With GGA-PBEsol, we obtain for zinc-blende aluminum phosphide a volume of 20.4 Å³ per atom.
Experiment gives MgB2 (P6/mmm) a volume of 9.68 Å³/atom (diffraction). Calculations on AlB2-type magnesium diboride (P6/mmm, no. 191) with GGA-PBEsol yield a volume of 9.5 Å³ per atom.
When AuSn (P63/mmc) is measured, the volume is 22.35 Å³/atom (diffraction). With r²SCAN, we obtain for delta-AuSn (P63/mmc) a volume of 23.0 Å³ per atom.
When LuH2 (Fm-3m) at ambient pressure is measured, the volume is 10.62 Å³/atom (diffraction). With DFT-LDA, we obtain for fluorite-type lutetium dihydride (at p = 2 GPa) a volume of 9.7 Å³ per atom.
With GGA-PBEsol, we obtain for trigonal lithium zirconium nitride (P-3m1, no. 164) a volume of 10.0 Å³ per atom.
When HgNa2O2 (I4/mmm) at ambient pressure is measured, the volume is 15.58 Å³/atom (diffraction). With GGA-PBEsol, we obtain for tetragonal HgNa2O2 (I4/mmm, no. 139) (at p = 7.5 GPa) a volume of 13.6 Å³ per atom.
Calculations on hexagonal Nb2TaN3 (P-6m2, no. 187) with r²SCAN yield a volume of 10.8 Å³ per atom.
With PET-OMat-S (machine-learned potential), we obtain for KScO2 (R-3m) a volume of 14.1 Å³ per atom.
With PET-OMAD-S (machine-learned potential), we obtain for rhombohedral TiMgSe3 (R-3, no. 148) a volume of 21.6 Å³ per atom.
In the lab, unstrained Mg (P63/mmc) shows a volume of 23.79 Å³/atom (diffraction). With r²SCAN, we obtain for hcp magnesium (P63/mmc, no. 194) ((10-10) in-plane biaxial strain of +4.5%) a volume of 23.8 Å³ per atom.
Calculations on trigonal ZnHgS2 (P3m1, no. 156) with r²SCAN yield a volume of 22.6 Å³ per atom.
Calculations on L12 Pt3Pd with GGA-PBEsol yield a volume of 14.9 Å³ per atom.